First-principles data

formula & symmetry & system & expt. & method & remark & calculated band gap [eV] \\
\hline
BeSiN$_{2}$ (beryllium silicon nitride) & Pca2$_{1}$, orthorhombic & - & - & LDA & - & 4.52 \\
Zr$_{4}$Ti$_{4}$CdAg$_{3}$ & I4mm, tetragonal & - & - & SOGGA & - & 0.00 \\
Sc$_{5}$Ag$_{4}$Al & P4/mmm, tetragonal & +1.5% biaxial strain in the (100) plane & - & HSE06 & - & 0.00 \\
Sc$_{5}$InN$_{6}$ & P4/mmm, tetragonal & -3% biaxial strain in the (001) plane, other dimensions held & - & HSEsol & - & 0.97 \\
MgGa$_{2}$O$_{4}$ (magnesium gallate) & Pnma, orthorhombic & - & - & HSE06 & - & 4.85 \\
InCu$_{5}$Sn$_{2}$ & Pmm2, orthorhombic & - & - & HSE12s & - & 0.00 \\
RbCuScF6 & P312 & on the lattice of RbCuAlF6 & - & HSE06 & - & 0.00 \\
ordered Nb$_{0.75}$Ta$_{0.25}$O$_{2}$ & Pmmm, orthorhombic & - & - & PBEsol & - & 0.00 \\
D022 vanadium trialuminide & - & +3.6% shear strain between [100] and [001] & - & PBEsol & - & 0.00 \\
MgSc$_{2}$Rh & P4/mmm, tetragonal & - & - & HSE06 & - & 0.00 \\
Sc$_{2}$TaC$_{2}$ & C2/c, monoclinic & -3% biaxial strain in the (001) plane & - & WC & - & 0.00 \\
ordered In$_{0.75}$Ga$_{0.25}$Se & R3m, rhombohedral & +2% biaxial strain in the (0001) plane & - & LDA & doubtful: the gap is so narrow that the bands may be crossed or inverted & 0.12 \\
Au$_{3}$Sn & Fm-3m, cubic & - & - & HSE06 & - & 0.00 \\
BaZrO$_{3}$ (barium zirconate) & P2$_{1}$/m, monoclinic & on the lattice of BaTiO3 & unstrained BaZrO3 (cubic perovskite, Pm-3m): band gap = 5.3 eV & LDA & - & 3.29 \\
MoPt & Pmma & -1% uniaxial strain along [100] & - & LDA & - & 0.00 \\
C$_{16}$H$_{20}$S$_{2}$ & P-1, triclinic & at 2 GPa & - & DSH & - & 4.32 \\
ordered Ga$_{0.5}$Al$_{0.5}$As & Pmc2$_{1}$, orthorhombic & - & - & evGW0@r²SCAN & - & 1.87 \\
Mg3BN3 & P4/mmm & - & - & GW (G₀W₀@r²SCAN) & - & 1.74 \\
MgLaYAl & P4/nmm & - & - & r2SCAN & - & 0.00 \\
Ru$_{3}$GaGe$_{2}$ & P-6m2, hexagonal & - & - & HSE06 & - & 0.00 \\
NbWS$_{3}$Se & P3m1, trigonal & - & - & GFN1-xTB (tight binding) & doubtful: it relaxed to a cell whose proportions differ from the given one's by over 8% & 0.00 \\
L12 FePd$_{3}$ & - & spins alternating (111) planes & FePd3 (Pm-3m): band gap = 0 eV (a metal, no gap) & r²SCAN+SOC & - & 0.00 \\
Ta3Nb2MoC6 & P3m1 & - & - & PBEsol & - & 0.00 \\
InAl$_{6}$P$_{7}$ & R3m, rhombohedral & - & - & r2SCAN & - & 1.34 \\
hexagonal strontium nickelate & P6$_{3}$/mmc, hexagonal & - & - & HSE06 & - & 3.14 \\
TaCuSi & P6$_{3}$/mmc, hexagonal & - & - & LDA (VWN) & - & 0.00 \\
delafossite AgInO2 & R-3m & -1% biaxial strain in the (11-20) plane & AgInO2 (R-3m): optical gap = 2.1 eV (from a Tauc plot, at an unstated temperature, by diffuse reflectance, on a powder) & HSE06 & - & 1.67 \\
Cs$_{2}$TaCl$_{4}$I$_{2}$ & I4/mmm, tetragonal & - & - & HISS+SOC & - & 0.00 \\
LiScTaCoCu$_{2}$Al$_{3}$ & Pm, monoclinic & +1.6% biaxial strain in the (001) plane & - & optB86b-vdW & - & 0.00 \\
CuBC$_{4}$N$_{4}$ (copper(I) tetracyanoborate) & P-43m, cubic & - & - & GW (G₀W₀@r²SCAN) & - & 5.08 \\
SiS2-type beryllium chloride & - & - & - & r2SCAN & - & 7.10 \\
NbPtAg$_{3}$Pd & C2/m, monoclinic & - & - & HSEsol & - & 0.00 \\